With LDA, we obtain for the ScAlN2 (110) surface [P4/mmm, No. 123] (film thickness 6.4 Å) a surface energy per unit area of 1.33 J m-2.

Calculations on Tl4In4I3ClBr4 [I4mm] with LDA yield a hole effective mass (harmonic mean over directions) of 0.234 m_e.

Calculations on the MgZnSe2 (11-20) surface [P3m1, No. 156] (film thickness 4.1 Å) with HSE yield a calculated E_g (direct) of 3.908 eV.

Calculations on the CdZnSSe (11-20) surface [P3m1, No. 156] (film thickness 8.2 Å) with GGA-PBE yield an electron affinity χ of 4.07 eV.

Calculations on the alpha-AuTi3 (111) surface [Pm-3m, No. 221] (film thickness 13.9 Å) with GGA-PBE yield a DOS near E_F (about ±0.2 eV) of 1.684 states/eV per atom.

Calculations on the GeSiO4 (100) surface [Cmmm, No. 65] (film thickness 12.1 Å) with MACE-MPA-0+D3(BJ) (machine-learned potential) yield a surface energy per unit area of 1.52 J m-2.

With r²SCAN, we obtain for ScIn3C3 [P-6m2, No. 187] a formation energy of 0.85 eV per atom.

Calculations on Ga5Al3N3SbAs4 [P3m1] with SevenNet-0 (machine-learned potential) yield a polycrystalline shear modulus in the Voigt-Reuss-Hill approximation of 15.04 GPa, a Young's modulus (Voigt–Reuss–Hill average) of 41.88 GPa, an elastic stiffness coefficient c11 of 80.36 GPa, an elastic stiffness coefficient c12 of 57.61 GPa, an elastic stiffness coefficient c13 of 53.10 GPa and an elastic stiffness coefficient c33 of 97.03 GPa.

Calculations on the beta-Ga2O3 (100) surface (film thickness 6.0 Å) with LDA yield an electron affinity χ of 5.24 eV. As measured, it has an electron affinity of 4 eV (single crystal, (100) face, photoemission spectroscopy).

With HSE, we obtain for a S atom occupying a Se lattice site (S_Se) in BiSbSeTe2 [R3m, No. 160] (substituted fraction x = 1/7) a calculated largest gap near E_F of 0.432 eV and a calculated E_LUMO − E_HOMO of 0.432 eV.

With GGA-PBE, we obtain for a F atom occupying a N lattice site (F_N) (site 2 of 4) in TaNb6N7 [P-6m2, No. 187] (14.3% F-doped) (remark: doubtful) a net spin magnetic moment per cell of 0.139 Bohr magnetons and a maximum local spin moment of 0.062 Bohr magnetons.

With LDA, we obtain for the TiTaAl4 (100) surface [P2/m, No. 10] (film thickness 12.1 Å) a workfunction of 4.33 eV.

With PET-OMAD-S (machine-learned potential), we obtain for Au6Ag [C2/m, No. 12] a volume of 16.9 Å³/atom.

With GGA-PBE, we obtain for the (11-20) surface of Sc3AlN4 [R-3m] (7.8 Å film) a calculated E_g (direct) of 0.295 eV.

With WC, we obtain for the MgGeO3 (100) surface [C2/m, No. 12] (film thickness 21.3 Å) (remark: doubtful: it includes the strain energy of another functional's geometry) a surface energy per unit area of 1.06 J m-2.

Calculations on Pb substituting for Zr (next to 2 C and 4 N) in Zr4CN3 [Pm-3m] (25% Pb) with GGA-PBEsol yield a DOS near E_F (about ±0.4 eV) of 0.318 states/eV per atom.

Calculations on a 2D sheet of 3R-MoSSe (4 layers thick) with PBE+D3(BJ) (remark: doubtful: the gap is so narrow that the bands may be crossed or inverted) yield a calculated E_g (direct) of 0.288 eV.

With AM05, we obtain for the (10-10) surface of wurtzite AlP [P63mc] (16.7 Å film) a surface energy per unit area of 0.84 J m-2.

Calculations on the Si (001) surface (slab thickness 13.6 Å, H-passivated) with r²SCAN (remark: doubtful: it includes the strain energy of another functional's geometry) yield a γ (relative to bulk and molecular H2) of 0.524 J m-2.

With r2SCAN+D3(BJ), we obtain for the MgCuO3 (0001) surface [R-3, No. 148] (film thickness 9.1 Å) (remark: doubtful: it includes the strain energy of another functional's geometry) a surface energy per unit area of 1.01 J m-2.

With GGA-PBE, we obtain for HfSiSn2O8 [Immm, No. 71] an average distance from Si to its 6 nearest neighbors of 1.865 Å.

With HSEsol, we obtain for a 2D sheet of SnGeSb4Te8 [C2/m, No. 12] (2 layers thick) an electron affinity χ of 4.26 eV.

Calculations on trigonal Mg3Bi2 with PBE+D3(BJ) (remark: doubtful: it includes the strain energy of another functional's geometry) yield a formation energy of -0.21 eV per atom. As measured, Mg3Bi2 (P-3m1) has a formation enthalpy of -155 kJ/mol, or -0.321 eV/atom (La2O3 type (D5_2), 298 K).

Calculations on In2Ga3As5 [Cm, No. 8] with MACE-MPA-0+D3(BJ) (machine-learned potential) yield an elastic-constant Debye temperature T_D of 249.2 K.

Calculations on Cd4Te3Se [P-43m, No. 215] with PBEsol0 (remark: doubtful: it includes the strain energy of another functional's geometry) yield a ΔH_mix relative to CdTe (F-43m) and CdSe (F-43m) of 11.04 meV/atom.

Calculations on the (010) surface of TiHf2NbC4 [C2/m] (7.9 Å film) with GGA-PBE yield a calculated bandgap energy of 0.00 eV.

Calculations on the Ca2NBr (11-20) surface [R-3m, No. 166] (film thickness 7.3 Å) with HSE06@PBE yield an electron affinity χ of 1.61 eV.

Calculations on a (100)-cut slab of Pt2GeSi (t_film ≈ 8 Å, surface ∥ parent {110}_tet) with GGA-PBE yield a DOS near E_F (about ±0.2 eV) of 0.287 states/eV per atom.

With PET-OMat-S (machine-learned potential), we obtain for Zn2Cd6S3Se5 [Cm, No. 8] a volume of 26.9 Å³/atom.

With GGA-PBEsol, we obtain for Al [I4/mmm, No. 139] a bulk modulus K of 82 GPa. Experimentally, Al (fcc, Fm-3m) has a bulk modulus of 76 GPa (298 K, from elastic constants).

With GGA-PBEsol, we obtain for the FeCoNi2 (110) surface [P4mm, No. 99] (film thickness 3.5 Å) a net spin moment of 1.52 μB/atom.

With HSE06@PBE, we obtain for the K4ZnP2 (11-20) surface [R-3m, No. 166] (film thickness 8.4 Å) an electron affinity χ of 2.31 eV.